First-principles data

Experimentally, TaON (C2/m) has a volume of 13.51 Å³/atom (diffraction). Within r2SCAN, TaON (C2/m) is found to have a V/N of 13.5 Å³/atom.
Within r2SCAN, BiGaO$_3$ (Pc) is found to have a V/N of 13.1 Å³/atom.
In experiments on YAsO4 (I41/amd), the volume is 12.40 Å³/atom (diffraction). Within r2SCAN, zircon-type YAsO$_4$ is found to have a V/N of 13.1 Å³/atom.
Within rev-vdW-DF2, Ba$_3$Ir (Cmcm) is found to have a V/N of 40.5 Å³/atom.
Cu$_2$FeRhO$_4$ (P2/m) was studied in r2SCAN+U, where its V/N equals 11.5 Å³/atom.
SnVF$_8$ (Pmna) was studied in r2SCAN+U+rVV10, where its V/N equals 12.8 Å³/atom.
Within r2SCAN, YSc$_7$O$_8$ (Fm-3m) is found to have a V/N of 11.3 Å³/atom.
BaPt$_3$O$_4$ (Pm-3n) was studied in r2SCAN, where its V/N equals 13.4 Å³/atom.
Al$_2$SnO$_5$ (Cmcm) was studied in r2SCAN, where its V/N equals 10.9 Å³/atom.
Within r2SCAN, CsFe4Te4 (C2/m) is found to have a V/N of 27.9 Å³/atom.
Within r2SCAN, Cu$_2$HgSiTe$_4$ (I-4) is found to have a V/N of 28.1 Å³/atom.
Cs$_4$Cu$_6$O$_5$ (P31m) was studied in r2SCAN+U, where its V/N equals 23.8 Å³/atom.
Within PBEsol, Sc$_5$Se$_4$ (R-3m) is found to have a V/N of 20.6 Å³/atom.
Hf$_2$S (P6$_3$/mmc) was studied in r2SCAN, where its V/N equals 19.4 Å³/atom.
Within r2SCAN, Sc$_2$Ti$_3$Sn$_3$ (P6$_3$/mcm) is found to have a V/N of 20.8 Å³/atom.
Mg$_2$FeF$_6$ (P4$_2$/mnm) was studied in r2SCAN+U, where its V/N equals 11.3 Å³/atom.